DFT results

Crystal	Space group	Case	measured	Theory	Remark	Result
BaSm2ZnO5	Pnma	-	-	r2SCAN+D4	4f levels left out	computed band gap 3.5 eV
gamma-Ni31Si12	-	-	-	DFT-r2SCAN	-	cohesive energy 5.11 eV per atom
Cs2Hg3I8	Cm	on the r2SCAN+rVV10 structure	-	QSGW	-	computed band gap 3.9 eV
celestite (SrSO4)	-	-	formation enthalpy -345.3 kcal/mol (celestite, 298 K)	DFT-HSE06	-	formation energy -2.3 eV/atom
Pb4FeSb6S14	P2_1/c	-	-	vdW-DF3-opt2	-	spin moment of Fe 0.00 μB
K2NiF4-type Sr2RuO4	-	-	a = 3.872, c = 12.746 Å (295 K, synchrotron powder XRD)	r2SCANh	-	lattice constant a 3.874 Å; lattice constant c 12.718 Å
FeTe2O5Br	P21/c	-	-	r2SCAN+D3	-	lattice constant a 13.400 Å; lattice constant b 6.596 Å; lattice constant c 14.295 Å; cell angle β 108.22 degrees
layered LiCoO2	R-3m	on the r2SCAN+U structure	-	r2SCAN+U's gap plus its shift to 300 K, by r2SCAN's harmonic phonons, and in part a learned potential's expansion of a structure that it relaxed and DFT didn't	-	computed band gap 2.4 eV
hexagonal La2O3	-	-	-	LAK	-	elastic constant C33 133 GPa; elastic constant C44 58.6 GPa; elastic constant C66 42.3 GPa
cubic Hf3N4	-	-	-	BEEF-vdW	-	formation energy -1.5 eV/atom
TaFe2	P6_3/mmc	-	a = 4.816, c = 7.868 Å (C14)	revPBE	-	lattice constant a 4.812 Å; lattice constant c 7.931 Å
RuGa2	Fddd	-	-	DFT-PBE	-	computed least direct gap 0.84 eV
Gd3Ga5O12 garnet	-	-	a = 12.386 Å (garnet, bulk)	vdW-DF-cx	-	lattice constant a 12.384 Å
Ag2GeS3	Cmc21	-	band gap 2.04 eV (powder, UV-vis diffuse reflectance)	DFT-HSE06	-	computed band gap 1.7 eV
PbVO2(SeO3)F	Pbca	-	volume 14.46 Å³/atom (293 K, diffraction)	r2SCANh	-	volume 14 Å³/atom
ReB4	P63/mmc	-	-	r2SCAN+D3	-	volume 8 Å³/atom